DFT results

We ran r2SCAN+rVV10 on orthorhombic BaPtTe2 [No. 63] and found that its total magnetic moment per atom is 0.00 Bohr magnetons per atom.
When monoclinic Pb2BeSi2O7 [No. 15] is calculated with r2SCAN (remark: without LO-TO splitting), the highest optical phonon frequency at Γ is 990 cm-1.
When monoclinic MoOF4 (molybdenum oxide tetrafluoride) [No. 14] is calculated with r2SCAN+rVV10, the bulk modulus K is 17 GPa.
When the (0001) surface of PbTiO3 [R-3] is calculated with r2SCAN, the γ_surf is 0.03 J/m2.
We ran r2SCAN on CaAlBO4 [Pnma] and found that its modulus of rigidity (G) is 80 GPa and its Young's modulus is 203 GPa.
We ran r2SCAN on a (0 0 1)-oriented surface of stannite Cu2HgSiTe4 [No. 121] (remark: may be polar) and found that its γ_surf is 0.78 J/m2.
When rhombohedral LiZrTiTaC2S2 [No. 160] is calculated with PBEsol, the crystal density is 6.51 g/cm^3, the energy above the convex hull of competing phases is 28 meV atom⁻¹ and the DOS at the Fermi level is 0.20 per eV per atom.
When TlAg16Al15Te8S24 [P1] is calculated with r2SCANh, the calculated band gap in the presence of spin-orbit coupling is 2.24 eV and the crystal density is 4.54 g/cm^3.
When tetragonal BiB2Se4 [No. 126] is calculated with HSE06, the calculated lowest direct bandgap is 2.72 eV and the calculated band gap in the presence of spin-orbit coupling is 1.73 eV.
We ran a hydrogen-like model (on r2SCAN's band mass) on O-site F in cubic ordered Mg0.5Zn0.5O [No. 227] (remark: a hydrogen-like estimate) and found that its HSE06 dopant donor ionization energy E_C − E_D is 0.02 eV and its HSE06 depth of the defect's deepest level from the nearer band edge is 0.02 eV.
We ran r2SCAN+rVV10 on monoclinic CaY2ZrTe6 [No. 12] and found that its modulus of rigidity (G) is 19 GPa and its Young's modulus is 47 GPa.
When orthorhombic ordered In0.25Ga0.75Sb0.75As0.25 [No. 31] is calculated with HSE06, the calculated lowest direct bandgap is 0.49 eV and the crystal density is 5.53 g/cm^3.
In experiments on MgAl2O4 (Fd-3m), the volume is 9.87 Å³/atom (diffraction). We ran HSE06 on MgAl2O4 spinel [Fd-3m] and found that its V/N is 9.4 Å³/atom.
When tetragonal MnGa14SnAs16 [No. 121] is calculated with HSE06, the calculated bandgap energy is 1.11 eV.
We ran r2SCAN on the (110) surface of NaInTe2 [I4/mcm] (against: TiO2) (remark: about 1.4 eV more on a face of like energy) and found that its ionisation energy I at the semilocal level is 4.29 eV and its semilocal electron affinity χ = E_vac − E_C is 3.28 eV.
When a (1 1 0)-oriented surface of cubic Ca4Pt7Ga6 [No. 229] is calculated with r2SCAN, the γ_surf is 1.25 J/m2.
When monoclinic Cr2Ti2O7 [No. 7] is calculated with r2SCAN+U, the modulus of rigidity (G) is 102 GPa and the Young's modulus is 264 GPa.
We ran r2SCAN on tetragonal Na9W3SbS16 [No. 81] and found that its total magnetic moment per atom is 0.00 Bohr magnetons per atom.
When hexagonal TlBiS2 (thallium bismuth sulfide) [No. 194] is calculated with r2SCAN, the energy above the convex hull of competing phases is -18 meV atom⁻¹.
When Rh4Hg2Zn3H [I4/mmm] is calculated with PBEsol, the formation energy from the elements is -0.19 eV atom⁻¹.
When Hf4ZrNi15 [P4/mmm] is calculated with r2SCAN, the modulus of rigidity (G) is 88 GPa and the Young's modulus is 230 GPa.
When Sc4V3SiO16 [C222] is calculated with r2SCAN+U (remark: the magnetic order is undecided), the total magnetic moment per atom is 0.04 Bohr magnetons per atom.
When tetragonal CuZn2BS4 [No. 121] is calculated with HSE06, the formation energy from the elements is -0.70 eV atom⁻¹.
When orthorhombic LaAg7Al5 [No. 44] is calculated with r2SCAN, the bulk modulus K is 96 GPa.
When orthorhombic Ba2MgTeS2 [No. 62] is calculated with r2SCAN+rVV10, the crystal density is 4.45 g/cm^3, the energy above the convex hull of competing phases is 54 meV atom⁻¹ and the cohesive energy is 4.52 eV atom⁻¹.
We ran r2SCAN on monoclinic Cu5Nb4O12 [No. 12] and found that its crystal density is 5.17 g/cm^3, its energy above the convex hull of competing phases is 77 meV atom⁻¹ and its cohesive energy is 5.77 eV atom⁻¹.
When zinc-blende ZnO is calculated with the study of doping limits (r2SCAN, against HSE06's band edges), the n-type dopability limit below the conduction-band minimum (CBM) is -2.05 eV and the p-type dopability limit above the valence band edge is -0.01 eV.
We ran r2SCAN on tetragonal WIr8Tl [No. 139] and found that its area-averaged γ of the equilibrium crystal shape (ECS) is 0.64 J/m2, its Wulff area ratio A_{hkl}/A_total for the dominant form is 83 %, its particle flatness (Wulff model) is 9.06, its elongation of the equilibrium crystal habit is 1 and its sphericity of the Wulff shape is 0.47.
When trigonal NaTh2Ga2Ge2N2 [No. 164] is calculated with r2SCAN, the V/N is 21.3 Å³/atom.
We ran r2SCAN+rVV10 on Pd3S8 [R-3] and found that its modulus of rigidity (G) is 24 GPa and its Young's modulus is 64 GPa.
We ran LDA on a (01-12)-oriented surface of trigonal CsSc2S3 [No. 164] and found that its γ_surf is 0.50 J/m2.
We ran r2SCAN on a (1 1 1)-oriented surface of cubic TiIrSi [No. 216] and found that its γ_surf is 1.63 J/m2.